hexagonal Be₃MgO₄ [P6₃mc]; DFT (r2SCAN); V/N: 8.0 Å³ per atom
monoclinic Rh₁₅FeO₂₄ [Pc]; r²SCAN+U; V/N: 10.1 Å³ per atom
rhombohedral Cr₄Ti₃C₇ [R-3m]; DFT-PBEsol; V/N: 8.8 Å³ per atom
triclinic Mg₂Ga₂C₅N₁₀ [P1]; r²SCANh; V/N: 13.2 Å³ per atom
tetragonal AlGaHgSiAs₄ [I-4]; DFT (r2SCAN); V/N: 23.4 Å³ per atom
trigonal Al₂Li₂Sb₂O₉ [P-3c1], NM calculation; DFT (r2SCAN); V/N: 9.7 Å³ per atom
tetragonal Cd₅OS₄ [I-4m2]; DFT (r2SCAN); V/N: 23.1 Å³ per atom
cubic Sc₆Zr₂HC₆O [Fm-3m]; DFT-PBEsol; V/N: 12.2 Å³ per atom
hexagonal GaSrC₃ [P6/mmm]; DFT (r2SCAN); V/N: 15.2 Å³ per atom
tetragonal Ni₄La₅C₄ [I-4m2]; DFT (r2SCAN); V/N: 19.5 Å³ per atom
ScSbS3 [Pnma]; DFT (r2SCAN); V/N: 23.7 Å³ per atom
CrNbO4 [C2/m]; r²SCAN+U; V/N: 12.5 Å³ per atom
PbPo [Fm-3m]; r²SCAN+rVV10; V/N: 36.2 Å³ per atom; vs observed: volume 35.77 Å³/atom (diffraction)
monoclinic V₂ScAgTe₄ [P2/m]; DFT (r2SCAN); V/N: 24.8 Å³ per atom
trigonal YK₂O₂ [P-3m1]; DFT (r2SCAN); V/N: 22.0 Å³ per atom
tetragonal Zn₅Ru [I4/m]; DFT-PBEsol; V/N: 14.4 Å³ per atom
orthorhombic Ni₃Si₂ [Cmcm]; DFT (r2SCAN); V/N: 11.6 Å³ per atom
rhombohedral Ga₃CoNa₄O₈ [R-3m]; r²SCAN+rVV10; V/N: 9.7 Å³ per atom
trigonal Ga₂As₂HBr [P3m1]; HSE06+D3; V/N: 21.7 Å³ per atom
Cu3VTe4 [P-43m]; hybrid DFT (HSE06); V/N: 26.7 Å³ per atom
monoclinic barium selenite (BaSeO₃) [Cc]; DFT (r2SCAN); V/N: 16.8 Å³ per atom
Ge4As3 [R-3m]; optB86b-vdW; V/N: 20.3 Å³ per atom
CuAuGa2Te4 [Pc]; hybrid DFT (HSE06); V/N: 28.8 Å³ per atom
monoclinic Ni₅O₇ [C2/m]; r²SCAN+U; V/N: 10.0 Å³ per atom
trigonal Po₂Te [P-3m1]; DFT (r2SCAN); V/N: 35.6 Å³ per atom
rhombohedral Sb₂O₃F₃ [R32]; r²SCAN+rVV10; V/N: 15.1 Å³ per atom
Fe14CoAl [Cmmm]; DFT (r2SCAN); V/N: 11.8 Å³ per atom
orthorhombic Hf₂Ge₃ [Pmmn]; r²SCAN+rVV10; V/N: 17.8 Å³ per atom
monoclinic SrGe₇N₁₀ [Pc]; hybrid DFT (HSE06); V/N: 13.9 Å³ per atom
monoclinic copper(II) tantalate (CuTa₂O₆) [P2₁/c]; DFT (r2SCAN); V/N: 11.4 Å³ per atom
cubic Bi₂O₃F [Pn-3m]; r²SCAN+rVV10; V/N: 14.3 Å³ per atom
monoclinic Ag₂Zn₂FeP₃O₁₂ [P2₁]; r²SCAN+U; V/N: 14.1 Å³ per atom